Simulation summary

We ran GGA-PBEsol on Mg6S5Se in P3m1 and found that its energy of formation is -1.38 eV per atom.
When Al4PAs3 in No. 121 is calculated with PET-OMAD-S (machine-learned potential), the lowest optical phonon at the zone centre (negative if imaginary) is 93.45 cm⁻¹.
When LuZn4FeO7 in No. 194 is calculated with PBE+U, the energy of formation is -2.19 eV per atom.
When Y2SiGeO7 in No. 8 is calculated with GGA-PBEsol, the volume is 13.5 Å³ per atom.
When In4PAs2Sb in No. 156 is calculated with r²SCAN, the volume is 29.4 Å³ per atom.
We ran r²SCAN on Zn7GeO8 in No. 8 and found that its hole mass (harmonic mean over directions) is 1.800 m_e.
We ran r²SCAN on Sc5In2N7 in No. 139 (+1% biaxial strain in the (110) plane) (remark: doubtful) and found that its hole mass (harmonic mean over directions) is 0.401 m_e.
When Ge2SSe3 in No. 5 (-0.8% uniaxial strain along [001]) is calculated with r²SCAN, the calculated band gap is 2.09 eV.
When Na4TeO5 in No. 2 is calculated with MACE-MPA-0 (machine-learned potential), the volume is 13.0 Å³ per atom. Experiment gives Na4TeO5 (P-1) a volume of 11.88 Å³/atom (diffraction).
When Fe (iron) in No. 225 is calculated with GGA-PBE (remark: doubtful), the net moment is 0.00 μB per atom. In experiments on Fe (bcc, Im-3m), the saturation moment per atom is 2.219 μB (extrapolated to 0 K).
When Mg5Se2Te3 in No. 166 is calculated with PET-MAD-S 1.6 (machine-learned potential) (remark: without LO-TO splitting), the top optical phonon is 302 cm⁻¹.
We ran r²SCAN on TiSiO4 in P2 and found that its calculated smallest direct gap is 4.084 eV.
When defect chalcopyrite mercury thiogallate is calculated with GGA-PBE, the hole mass (harmonic mean over directions) is 0.435 m_e.
When Cd2Bi in No. 194 is calculated with GGA-PBEsol, the density of states within about 0.2 eV of the Fermi level is 0.467 states/eV per atom.
When CsMnSn3O8 in No. 7 is calculated with PBE+U, the largest spin moment on one atom is 3.920 μB.
We ran GGA-PBEsol on PdPtS2 in No. 164 and found that its calculated band gap is 0.00 eV.
When a sheet of Hf2Pt2Se3S5 (+0.75% biaxial strain in its plane) is calculated with AM05, the calculated band gap is 1.00 eV.
We ran MACE-MPA-0 (machine-learned potential) on ScAlN2 in No. 123 (+0.8% biaxial strain in the (110) plane) and found that its volume is 10.3 Å³ per atom.
We ran r²SCAN on diamond-cubic germanium in No. 227 and found that its shear modulus (Hill average) is 55.17 GPa, its Young's modulus (Hill average) is 132.6 GPa, its elastic constant C11 is 128.8 GPa, its elastic constant C12 is 46.85 GPa and its elastic constant C44 is 67.35 GPa. Experimentally, it has a shear modulus of 56.46 GPa, a Young's modulus of 133 GPa (single crystal, 298 K, whisker, along its axis), a C11 of 128.5 GPa (cubic, 298 K), a C12 of 47.7 GPa (300 K) and a C44 of 66.66 GPa (single crystal, 298 K).
When NaCr3F10 in No. 43 is calculated with r²SCAN, the largest spin moment on one atom is 2.850 μB.
We ran GGA-PBE on a freestanding sheet of W2MoS6 (+4.8% uniaxial strain along a shortest lattice vector) and found that its ionization potential is 5.72 eV.
We ran optB88-vdW on YInGaN3 in C2/m and found that its calculated smallest direct gap is 0.908 eV.
We ran HSE06@PBE on SnSi4C5 in I-4 and found that its calculated band gap is 2.50 eV.
We ran GGA-PBEsol on TiNiSi4 in P4/mmm (on the lattice of CoNiSi4) and found that its mean distance to the nearest neighbour is 2.256 Å and its mean distance from the Ti site to its 8 nearest neighbours is 2.396 Å.
We ran GGA-PBE on SrMgCuP2 in No. 156 and found that its lowest optical phonon at the zone centre (negative if imaginary) is 107.0 cm⁻¹.
We ran GGA-PBEsol on SnGe2 in No. 191 and found that its volume is 21.0 Å³ per atom.
We ran GGA-PBEsol on C40 tungsten disilicide and found that its bulk modulus is 235 GPa. Measurements on WSi2 (I4/mmm) find a bulk modulus of 222 GPa.
When Be3MgS3Se in No. 160 is calculated with GGA-PBEsol, the elastic constant C13 is 38.21 GPa, the elastic constant C33 is 181.1 GPa, the elastic constant C44 is 23.00 GPa, the Poisson's ratio (Hill average) is 0.294, the longitudinal speed of sound in a polycrystal is 6.727 km/s and the transverse speed of sound in a polycrystal is 3.634 km/s.
We ran GGA-PBE on SnSiO4 in No. 9 (-0.5% uniaxial strain along [100]) and found that its longest distance from Si to its first shell of neighbours is 1.641 Å and its mean transverse strain is 0.240 %.
When HfGeSi4N8 in No. 216 is calculated with revPBE (remark: doubtful: it includes the strain energy of another functional's geometry), the energy of formation is -0.76 eV per atom.
When GeTiO4 in No. 65 is calculated with GW (G0W0@PBE), the calculated smallest direct gap is 2.629 eV.
We ran r²SCAN on a sheet of CuInP2Se6 (-2% uniaxial strain along a shortest lattice vector) (remark: doubtful: the cell may not be fully relaxed) and found that its electron affinity is 4.17 eV.